Calculated properties

compound & symmetry & system & method & remark & result & experiment \\
\hline
cubic Ba$_2$CoVO$_6$ & Fm$\bar{3}$m & - & PET-OMat-S (machine-learned potential) & - & volume 12.9 Å³/atom & - \\
orthorhombic Sr$_2$OTe & Cmcm & - & MS-B86bl & - & calculated smallest direct gap 1.954 eV & - \\
tetragonal Rh$_2$In$_2$Sn (100) & P4/mbm & 10.6 Å film & vdW-DF-cx & - & work function 4.54 eV & - \\
monoclinic ScRhNiSi$_3$ & C2/m & - & HSE12s & - & density of states within about 0.4 eV of the Fermi level 0.290 states/eV per atom & - \\
rhombohedral La$_3$MoO$_6$ & R$\bar{3}$ & neutral H$_{i}$, 40-atom cell, from the pure elements & r2SCAN+D3(BJ) & not the ground state; doubtful: it includes the strain energy of another functional's geometry & formation energy 0.21 eV & - \\
monoclinic Cd$_5$ZnSeTe$_5$ & Cm & neutral Se$_{i}$, 36-atom cell, from the pure elements & MACE-MPA-0 (machine-learned potential) & - & formation energy 0.57 eV & - \\
hexagonal Zr$_5$Pb$_3$Se & P6$_3$/mcm & neutral Pb$_{i}$, 36-atom cell & r2SCAN+SOC & - & density of states within about 0.4 eV of the Fermi level 0.465 states/eV per atom & - \\
orthorhombic MoRu$_2$Ni (100) & Imm2 & 6.8 Å film & r²SCAN & - & work function 4.39 eV & - \\
Y3GaSe4S2 & P1 & - & PBEsol & doubtful & mean electron effective mass 0.75 m_e & - \\
rhombohedral Co$_3$Cu (11$\bar{2}$0) & R$\bar{3}$m & 4.9 Å film & r²SCAN & - & work function 4.48 eV & - \\
monoclinic HfMnO$_4$ & P2/c & - & r²SCAN & not the ground state & lattice constant a 4.745 Å; lattice constant b 5.205 Å; lattice constant c 5.007 Å & - \\
monoclinic In$_2$Ga$_6$Se$_7$S & Cm & freestanding sheet, 2 layers & HSE06+D3 & doubtful & electron affinity 3.69 eV & - \\
Ni3Al & Pmmn & (001) surface, 4.3 Å film & r²SCAN & - & work function 4.87 eV & - \\
Co2AuCu3Sn6 & P312 & (11-20) surface, 10.6 Å film & LDA & - & density of states within about 0.2 eV of the Fermi level 0.681 states/eV per atom & - \\
Ba4ZrTaRu2O12 & R-3m & - & BEEF-vdW & - & density of states within about 0.4 eV of the Fermi level 0.274 states/eV per atom; spin polarisation near the Fermi level -81.88 %; largest spin moment on one atom 1.066 μB & - \\
tetragonal Hf$_4$GeSi & P4/mcc & - & HSE06 & - & density of states within about 0.4 eV of the Fermi level 0.302 states/eV per atom & - \\
tetragonal calcium molybdate (CaMoO$_4$) & I4$_1$/amd & - & HSE06 & - & calculated smallest direct gap 5.434 eV & CaMoO4 (I41/a): band gap = 4.76 eV (single crystal, optical absorption edge) \\
orthorhombic IrNiGe$_2$ & Pmc2$_1$ & neutral V$_{Ge}$ (next to 2 Ge, 2 Ir and 4 Ni), 32-atom cell & TM & - & density of states within about 0.4 eV of the Fermi level 0.430 states/eV per atom & - \\
BaCu2Se2 & Pnma & (001) surface, 16.0 Å film & HSE12s & - & calculated smallest direct gap 1.711 eV & bulk BaCu2Se2 (Pnma): band gap = 1.63 eV (diffuse reflectance) \\
Ru4Ni & Immm & (001) surface, 13.1 Å film & LDA & - & density of states within about 0.2 eV of the Fermi level 1.137 states/eV per atom & - \\
tetragonal EuZn$_2$Sn$_2$ & P4/nmm & - & PBEsol & - & net magnetic moment 1.39 μB/atom & - \\
orthorhombic Ti$_5$GeSi$_2$ & Fmmm & neutral Ge$_{Ti}$ (14-fold site), 32-atom cell & r2SCAN+SOC & - & density of states within about 0.4 eV of the Fermi level 0.857 states/eV per atom & - \\
RbTiSe2 & C2/c & (001) surface, 11.0 Å film & LDA & - & largest spin moment on one atom 1.245 μB & - \\
rhombohedral Sb$_2$SSe$_2$ & R3m & - & HSE03 & - & calculated band gap 0.70 eV & Sb2SSe2 (alloy, Pnma): band gap = 1.25 eV (nanostructure, optical absorption) \\
tetragonal Sc$_2$Zr$_2$Ag & I4/mmm & neutral V$_{Ag}$, 25-atom cell & HSE12s & - & density of states within about 0.4 eV of the Fermi level 1.129 states/eV per atom & - \\
rhombohedral Ta$_2$Mo$_3$ & R$\bar{3}$m & - & WC & - & density of states within about 0.4 eV of the Fermi level 0.507 states/eV per atom & - \\
cubic TaSi$_3$Ge$_4$ & P$\bar{4}$3m & - & BEEF-vdW & - & volume 23.5 Å³/atom & - \\
rhombohedral K$_5$AuBi$_2$ & R$\bar{3}$m & Cs$_{K}$ (next to 6 Bi and 8 K), 1 in 20 & r²SCAN & - & substitution energy -0.02 eV & - \\
trigonal Ni$_2$Ga$_2$Al (11$\bar{2}$0) & P$\bar{3}$m1 & 4.0 Å film & TASK & - & calculated band gap 0.00 eV & - \\
orthorhombic perovskite NaCoF$_3$ (100) & - & 8.4 Å film & PBEsol & not the ground state & surface energy 0.52 J/m2 & - \\
USb & Pm-3m & (110) surface, 10.4 Å film & rVV10 & - & net magnetic moment 1.52 μB/atom & - \\
orthorhombic PbCdSnTe$_3$ (010) & Imm2 & 12.6 Å film & sX-LDA & - & calculated band gap 0.22 eV & - \\